Crystal & Symmetry & lab value & Method & Result \\
\hline
Cl6HfTe4 & No. 2 & - & r2SCAN+rVV10 & hydrostatic pressure coefficient of the energy gap -217 meV/GPa; calculated band gap volume deformation potential 3.59 eV; calculated hydrostatic deformation potential of the lowest direct gap (dE/d ln V) 3.59 eV; incompressibility K 16.5 GPa \\
Sr2GdRuO6 & C2/m & - & r²SCAN & hydrostatic pressure coefficient of the energy gap -6.3 meV/GPa; calculated band gap volume deformation potential 0.92 eV; calculated hydrostatic deformation potential of the lowest direct gap (dE/d ln V) 1.11 eV; volume scaling exponent of the magnetic moment 0.07; incompressibility K 146 GPa \\
InCl (indium(I) chloride) & No. 63 & - & r2SCAN+rVV10 & hydrostatic pressure coefficient of the energy gap -285 meV/GPa; calculated band gap volume deformation potential 5.78 eV; calculated hydrostatic deformation potential of the lowest direct gap (dE/d ln V) 5.04 eV; incompressibility K 20.3 GPa \\
Ba2SrCaTe4 & P2/m & - & r2SCAN+rVV10 & hydrostatic pressure coefficient of the energy gap -66.6 meV/GPa; calculated band gap volume deformation potential 2.36 eV; calculated hydrostatic deformation potential of the lowest direct gap (dE/d ln V) 2.35 eV; incompressibility K 35.4 GPa \\
C12H12Br2CdN2 & No. 15 & - & r2SCAN+rVV10 & hydrostatic pressure coefficient of the energy gap -43.2 meV/GPa; calculated band gap volume deformation potential 0.69 eV; calculated hydrostatic deformation potential of the lowest direct gap (dE/d ln V) 0.53 eV; incompressibility K 16.0 GPa \\
N2SrZn2 & No. 12 & - & r²SCAN & hydrostatic pressure coefficient of the energy gap 42.1 meV/GPa; calculated band gap volume deformation potential -4.97 eV; calculated hydrostatic deformation potential of the lowest direct gap (dE/d ln V) -4.97 eV; incompressibility K 118 GPa \\
YInO3 (yttrium indium oxide) & No. 185 & - & r²SCAN & hydrostatic pressure coefficient of the energy gap 23.4 meV/GPa; calculated band gap volume deformation potential -3.71 eV; calculated hydrostatic deformation potential of the lowest direct gap (dE/d ln V) -4.01 eV; incompressibility K 158 GPa \\
CuCrS2 (copper chromium disulfide) & No. 160 & - & r²SCAN & hydrostatic pressure coefficient of the energy gap 0.9 meV/GPa; calculated band gap volume deformation potential -0.08 eV; calculated hydrostatic deformation potential of the lowest direct gap (dE/d ln V) -1.64 eV; volume scaling exponent of the magnetic moment 0.48; incompressibility K 99.5 GPa \\
KPPdS4 & No. 136 & - & r2SCAN+rVV10 & hydrostatic pressure coefficient of the energy gap -40.7 meV/GPa; calculated band gap volume deformation potential 0.74 eV; calculated hydrostatic deformation potential of the lowest direct gap (dE/d ln V) 1.03 eV; incompressibility K 18.1 GPa \\
O9P3Sb & No. 9 & - & r²SCAN & hydrostatic pressure coefficient of the energy gap 15.7 meV/GPa; calculated band gap volume deformation potential -0.66 eV; calculated hydrostatic deformation potential of the lowest direct gap (dE/d ln V) -0.95 eV; incompressibility K 42.0 GPa \\
ZnTa2N4 & Fd-3m & - & r²SCAN & hydrostatic pressure coefficient of the energy gap -7.0 meV/GPa; calculated band gap volume deformation potential 1.56 eV; calculated hydrostatic deformation potential of the lowest direct gap (dE/d ln V) 1.56 eV; incompressibility K 223 GPa \\
AsCeRh & No. 62 & bulk modulus = 70 GPa (250 K, synchrotron powder XRD in a diamond anvil cell to 2.5 GPa) & r²SCAN & hydrostatic pressure coefficient of the energy gap -3.7 meV/GPa; calculated band gap volume deformation potential 0.35 eV; calculated hydrostatic deformation potential of the lowest direct gap (dE/d ln V) 0.15 eV; volume scaling exponent of the magnetic moment 9.06; incompressibility K 93.5 GPa \\